First-principles data

According to hybrid DFT (HSE06), ordered Au3I0.5Br1.5 (space group Cmcm, No. 63) has a theoretical smallest direct gap of 2.30 eV.
At the r²SCAN0 level, LiRaF3 (space group P4/nmm, No. 129) shows a theoretical smallest direct gap of 9.94 eV, a theoretical density of 6.58 g/cm3 and an energy relative to the most stable decomposition products of 106 meV/atom.
According to hybrid DFT (HSE06), Ca2ZnN2 (space group I4/mmm) has a theoretical smallest direct gap of 1.94 eV, a theoretical density of 3.59 g/cm3 and an energy relative to the most stable decomposition products of -97 meV/atom. When it is measured, the smallest direct gap is 1.9 eV (crystalline Ca2ZnN2, powder).
According to hybrid DFT (HSE06), LiAuI4 (space group P21/c) has a theoretical smallest direct gap of 1.22 eV.
At the DFT (r2SCAN) level, sodium carbide (space group I4_1/acd, No. 142) shows a theoretical smallest direct gap of 3.83 eV.
At the hybrid DFT (HSE06) level, Pb3ZrTi2O9 (space group Pmm2, No. 25) shows a theoretical smallest direct gap of 3.62 eV.
According to hybrid DFT (HSE06), CaAlSiF (space group P4/nmm) has a theoretical smallest direct gap of 0.14 eV.
According to hybrid DFT (HSE06), NaFePO5 (space group P1, No. 1) has a theoretical smallest direct gap of 3.13 eV and a theoretical density of 3.14 g/cm3.
According to hybrid DFT (HSE06), Yb2AlTaO6 (space group P21/c) has a theoretical smallest direct gap of 2.12 eV, a theoretical band gap including spin-orbit coupling of 1.49 eV, a theoretical density of 9.58 g/cm3 and an energy relative to the most stable decomposition products of 51 meV/atom.
According to r²SCAN+U, Co3O5 (space group C2/c, No. 15) has a theoretical smallest direct gap of 0.69 eV.
At the hybrid DFT (HSE06) level, silver perrhenate (space group Cmcm, No. 63) shows a theoretical smallest direct gap of 3.78 eV.
According to r²SCANh, BaSrNH (space group R3m, No. 160) has a theoretical smallest direct gap of 2.66 eV, a theoretical density of 4.58 g/cm3 and an energy relative to the most stable decomposition products of 8 meV/atom.